First-principles data

- tetragonal Ba2TiTaO6 in P4/mmm, +0.5% biaxial strain in the (001) plane: MACE-MPA-0 (machine-learned potential) volume 13.9 Å³/atom
- rhombohedral In2Al5As5Sb2 in R3m, +1% biaxial strain in the (0001) plane: PET-OMat-S (machine-learned potential) volume 27.4 Å³/atom
- galena (lead(II) sulfide) in Fm-3m: GGA-PBEsol volume 25.7 Å³/atom [experimental value: volume 25.86 Å³/atom (120 K, diffraction)]
- orthorhombic Ni2Ag3Cu2Ga in Pmmm, at 3 GPa: GGA-PBEsol volume 13.2 Å³/atom
- Li2MgIn in Fm-3m: r²SCAN volume 18.3 Å³/atom
- cubic NaAg3I4 in P-43m: PBE+D3(BJ) volume 36.3 Å³/atom
- rhombohedral RuCoNi2Si8 in R-3m: MACE-MPA-0 (machine-learned potential) volume 13.7 Å³/atom
- rhombohedral aluminium carbide, +3% uniaxial strain along [0001]: MACE-MPA-0 (machine-learned potential) volume 11.9 Å³/atom [experimental value: unstrained Al4C3 (R-3m): volume 11.42 Å³/atom (diffraction)]
- orthorhombic ordered Sn0.5Si1.5GeC in Pmm2, +2.4% biaxial strain in the (001) plane: GGA-PBEsol volume 16.8 Å³/atom
- trigonal Hg3Zn3SeTe5 in P3m1: Stillinger-Weber (force field) volume 29.8 Å³/atom
- trirutile lithium hexafluorotitanate: SevenNet-l3i5 (machine-learned potential) volume 11.2 Å³/atom [experimental value: volume 10.64 Å³/atom (diffraction)]
- tetragonal copper(II) oxide in P42/mmc, -0.8% biaxial strain in the (001) plane: PET-MAD-S 1.6 (machine-learned potential) volume 10.6 Å³/atom [experimental value: unstrained CuO (C2/c): volume 10.13 Å³/atom (diffraction)]
- trigonal Ba2SrZr2SnO9 in P3m1, at 12 GPa: PET-OMat-S+D3(BJ) (machine-learned potential) volume 13.6 Å³/atom
- Nb5Se4 in I4/m: PET-OMat-S (machine-learned potential) volume 19.2 Å³/atom
- 6H-silicon carbide in P63mc: SevenNet-0+D3(BJ) (machine-learned potential) volume 10.3 Å³/atom [experimental value: volume 10.36 Å³/atom (6-layer polytype, diffraction)]
- monoclinic Y3Sc2In3N8 in Cm, +1% biaxial strain in the (010) plane: PET-OMAD-S (machine-learned potential) volume 13.0 Å³/atom